DFT results

phi-AgIn<sub>2</sub> (101) surface in I4/mcm, tetragonal; DFT-PBE; surface formation energy: 0.49 J/m²
GaAlAsP in P3m1, (10-10) surface, atoms: as cut; r²SCAN+rVV10; ionisation energy IE at the slab's level of DFT: 5.11 eV; electron affinity (EA) from the exchange-correlation functional used for the slab: 3.59 eV
TlCl<sub>3</sub> in R-3c, rhombohedral; DD-r²SCANH with spin-orbit coupling; calculated VBM–CBM gap: 2.55 eV
KLiO in P4/nmm, tetragonal; optB86b-vdW; ρ: 2.64 g/cm^3; energy relative to competing phases: 7 meV/atom
InGaS3 in Cmc21; HSE06+D3; calculated VBM–CBM gap: 2.86 eV; vs lab value: InGaS3 (P61): band gap = 2.73 eV (imaging spectroscopic ellipsometry)
AgAlGeSe4 in I-4; a fit to the RPA's screening (on r²SCAN's bands); screening wavenumber: 1.20 Å⁻¹
Na3ScBr6 in C2; r²SCAN+rVV10; ρ: 3.45 g/cm^3; energy relative to competing phases: 13 meV/atom; cohesive energy: 3.49 eV/atom
MoSe<sub>2</sub>:Ta ([Ta] = 10^20.7 cm⁻³, growth temperature 1100 °C, anion share 0.55); VASP (PBEsol with hybrid band edges); base-10 logarithm of the hole concentration per cm³: 20.70; thermal ionisation energy of the acceptor: 0.163 eV; supersaturation expressed as a chemical potential difference: -0.0474 eV
H in Rh containing 10 ppm Ir at 175 °C and −1.5 GPa; our DFT code (LDA) (remark: positive pressure is hydrostatic tension); migration energy: 0.568 eV; binding energy to the trapping centre: -0.00814 eV; log10 of the apparent diffusivity in m²/s: -12.71; base-10 logarithm of the apparent Sieverts coefficient in mol/(m³ Pa^½): -0.181
Hg<sub>4</sub>In<sub>3</sub>Ga<sub>5</sub>S<sub>16</sub> (110) surface in I-4, tetragonal; band alignment in G0W0 (on r²SCAN's bands); IP (G0W0): 7.95 eV; electron affinity χ of the lowest-energy surface from G_0W_0: 5.18 eV
PaHfTc<sub>2</sub> (210) surface in Fm-3m, cubic; r²SCAN+rVV10; surface formation energy: 2.19 J/m²
SnSe:Li ([Li] = 10^20.3 cm⁻³, growth temperature 600 °C, anion share 1); our DFT code (r²SCAN); base-10 logarithm of the hole concentration per cm³: 20.39; thermal ionisation energy of the acceptor: 0.000865 eV; decimal logarithm of the compensation charge density in cm⁻³: 15.71; base-10 logarithm of the equilibrium solubility in cm⁻³: 20.26; supersaturation expressed as a chemical potential difference: 0.0115 eV
Tl2Re3Se6 in C2/c; DFT-HSE06; calculated VBM–CBM gap: 1.59 eV
PbZnF<sub>6</sub> in R-3, rhombohedral; DFT-r2SCAN; E<sub>f</sub>: -2.29 eV/atom
Ni<sub>3</sub>Te<sub>2</sub> (001) surface in P2<sub>1</sub>/m, monoclinic, spin-paired calculation; DFT-r2SCAN; surface formation energy: 0.29 J/m²
calcium ferrite-type NaAlSiO<sub>4</sub>; DFT-r2SCAN; self-trapping energy E<sub>ST</sub> of a hole: 1.37 eV; energy of the self-trapped hole level above the valence band maximum: 3.38 eV
zeolitic SiO<sub>2</sub> (IZA code LAU) under 2 bar at 205 K, single-component Kr; VASP (rev-vdW-DF2); intracrystalline diffusion barrier: 7.20 RT; log₁₀[K<sub>H</sub>/(mmol g⁻¹ bar⁻¹)]: 2.75
Ti<sub>2</sub>Nb<sub>3</sub>Ge<sub>3</sub> in P3, trigonal; DFT (LDA); net magnetization: 0.00 Bohr magnetons per atom
Ag<sub>2</sub>ZnI<sub>4</sub> in Fddd, orthorhombic; r²SCAN+D4; E<sub>f</sub>: -0.41 eV/atom
CdPdTe (210) surface in F-43m, cubic; DFT-PBE; surface formation energy: 0.45 J/m²
monoclinic Ba3PbNd8Pd4O20 in #7; DFT-r2SCAN (remark: 4f moments left out); net magnetization: 0.00 Bohr magnetons per atom
PrNiAs<sub>2</sub> (110) surface in P4<sub>2</sub>/mmc, tetragonal; learned potential, on a structure that it relaxed and DFT didn't; MLIP adsorption energy E<sub>ads</sub> of C at the MLIP-relaxed geometry: 3.14 eV; MLIP adsorption energy of CH<sub>3</sub> (MLIP-relaxed structure): 0.88 eV; ΔE_C* − ΔE_CH<sub>3</sub>* (ML potential, structure optimized with the same potential): 2.26 eV
CrFeP<sub>2</sub> in P6<sub>3</sub>/mmc, hexagonal; DFT-r2SCAN (remark: the magnetic order is undecided); maximum local magnetic moment: 1.80 Bohr magnetons; μ<sub>0M</sub>: 0.38 T; spin polarization ratio at the Fermi energy (absolute value): 17 %; ferromagnetic stabilization energy relative to the lowest competing magnetic order: 2 meV per magnetic atom
pyrochlore Cd<sub>2</sub>Sb<sub>2</sub>O<sub>7</sub>; r²SCAN+rVV10; net magnetization: 0.00 Bohr magnetons per atom